First-principles data

Formula; Space group; Case; Theory; Remark; Result; expt.
HfCoGe2; P4/nmm; -; r2SCAN; -; E_f -0.44 eV atom⁻¹; -
Sr2Ir3AgGe4; C222, no. 21; neutral vacant Ge site (site 1 of 3), calculated in a cell of 30 atoms; r2SCAN+SOC; -; electronic density of states near the Fermi level (within about 0.4 eV) 0.554 states/eV per atom; -
Ir2CoAl; P3m1, no. 156; (11-20) slab, 4.1 Å slab; PBEsol; -; net magnetization 0.27 μ_B/atom; -
Mn2ZrGe2; I4/mmm; -; r2SCAN; -; "electronic density of states near the Fermi level (within about 0.2 eV) 0.471 states/eV per atom; spin polarization P close to the Fermi level 3.34 %; highest spin magnetic moment among all atomic sites 2.708 Bohr magnetons"; -
BaMgO2; Pnma; (001) surface, 12.0 Å film; vdW-DF; doubtful: it includes the strain energy of another functional's geometry; surface energy γ 1.13 J/m²; -
ordered AlSb0.75P0.25; Imma, no. 74; -; mBEEF; doubtful: it includes the strain energy of another functional's geometry; energy of mixing ΔE_mix (reference states: AlP and AlSb, both in space group P42/mnm) 47.30 meV per atom; -
ScPd5S; P4/mmm, no. 123; neutral vacant Pd site (11-fold site), 28-atom cell, chemical potentials of the pure elements; PET-OMAD-S (machine-learned potential); -; formation enthalpy 1.24 eV; -
Ca4IrO6; R-3c, no. 167; Sn incorporated on the Ir sublattice, site fraction 1/4; AK13; -; "calculated widest DOS gap near the Fermi level EF 2.898 eV; calculated E_gap (HOMO-LUMO) 0.000 eV"; -
CdSn3Se4; R-3m, no. 166; neutral Se on the Sn site (site 2 of 2), 32-atom cell, chemical potentials of the pure elements; r2SCAN; -; formation enthalpy 1.58 eV; -
RuNiCu4; P4/mmm, no. 123; -; PBEsol; -; "unit-cell parameter a 2.522 Å; c lattice constant 10.89 Å; crystal density 9.924 g/cc; average distance from each atom to its closest neighbor 2.495 Å; mean separation ⟨d⟩ between ruthenium and its 12 closest neighbors 2.600 Å"; -
YTi2Rh2; I4/mmm, no. 139; neutral H interstitial defect, 25-atom cell, chemical potentials of the pure elements; r2SCAN+D3(BJ)+SOC; doubtful: it includes the strain energy of another functional's geometry; formation enthalpy -0.25 eV; -
ZrPd2Cu; I4/mmm, no. 139; (1 0 0) slab, 5.9 Å slab; HSE06; -; electronic density of states near the Fermi level (within about 0.2 eV) 0.837 states/eV per atom; -
hexagonal ZnTe; P6_3mc, no. 186; Sn incorporated on the Te sublattice, site fraction 1/18; PBEsol+D3(BJ); -; "calculated widest DOS gap near the Fermi level EF 0.707 eV; calculated E_gap (HOMO-LUMO) 0.000 eV"; ZnTe (P63mc): band gap = 2.3 eV (nanostructure, micro-photoluminescence of single nanowires at room temperature)
NbNi2; I4/mmm, no. 139; neutral vacant Ni site, 27-atom supercell, Ni-rich conditions; AM05; doubtful: it includes the strain energy of another functional's geometry; formation enthalpy 2.09 eV; -
FeIr3; Pm-3m, no. 221; -; PBEsol+DMFT; -; "max. long-lived d moment (PM state) 0.779 Bohr magnetons; largest instantaneous d-shell moment m_inst 2.019 Bohr magnetons"; -
VNi; P4/mmm, no. 123; (1 1 0) slab, 7.0 Å slab; PBEsol; -; vacuum work function 4.49 eV; -